First-principles data

(010)-oriented NiRb4O4 surface (space group C2/m), film thickness 6.3 Å
functional: HISS
calculated E_gap: 2.18 eV

(100)-oriented SnNi6Se2 surface (space group I4mm), film thickness 3.6 Å
functional: r²SCAN+rVV10
calculated E_gap: 0.00 eV

ordered ZnS0.75Te0.25 (space group R3m)
functional: hybrid DFT (HSE06)
calculated E_gap: 1.14 eV

Bi2AuRb2Cs3 (space group R-3m)
functional: DD-PBE0
calculated E_gap: 0.89 eV

(010)-oriented Cd2Cs2SPo2 surface (space group C2/m), film thickness 4.7 Å
functional: HISS
calculated E_gap: 2.77 eV

(10-10)-oriented CuCoRu surface (space group P-3m1), film thickness 4.5 Å
functional: hybrid DFT (HSE06)
calculated E_gap: 0.00 eV

ordered W3Se1.5S0.5 (space group Amm2)
functional: hybrid DFT (HSE06)
calculated E_gap: 0.00 eV

rock-salt MgSe (space group Fm-3m)
functional: hybrid DFT (HSE06)
calculated E_gap: 2.66 eV
observed: MgSe (zinc blende, F-43m): band gap 4.05 eV (300 K)

(100)-oriented Ir2CeGe2 surface (space group P4/nmm), film thickness 6.3 Å
functional: DFT (PBEsol)
calculated E_gap: 0.00 eV

CeH2P2O6 (space group P-3m1), ultrathin sheet, 3-layer stack
functional: HSE06+D3
remark: doubtful: the cell may not be fully relaxed
calculated E_gap: 3.42 eV

(110)-oriented ordered InAs0.5Sb0.5 surface (space group I-42d), film thickness 8.9 Å
functional: hybrid DFT (HSE06)
calculated E_gap: 1.36 eV
observed: InAs0.5Sb0.5 (alloy, zinc blende, F-43m): band gap 0.11 eV (film, 5 K, magneto-infrared transmission)

(101)-oriented Ir2RuW3 surface (space group P4/mmm), film thickness 10.7 Å
functional: HISS
calculated E_gap: 0.00 eV

Ta3Hf2 (space group C2/m)
functional: DFT (LDA)
calculated E_gap: 0.00 eV

AuPt8 (space group Immm)
functional: DFT (PBEsol)
calculated E_gap: 0.00 eV

CuMgAs, film with its surfaces parallel to the (11-20) planes, film thickness ~8 Å, plane indexed on the ordered lattice, Cd replacing the outermost Mg atoms
functional: hybrid DFT (HSE06)
calculated E_gap: 0.71 eV

(11-20)-oriented CuLuSi surface (space group P6_3/mmc), film thickness 6.1 Å
functional: hybrid DFT (HSE06)
calculated E_gap: 0.00 eV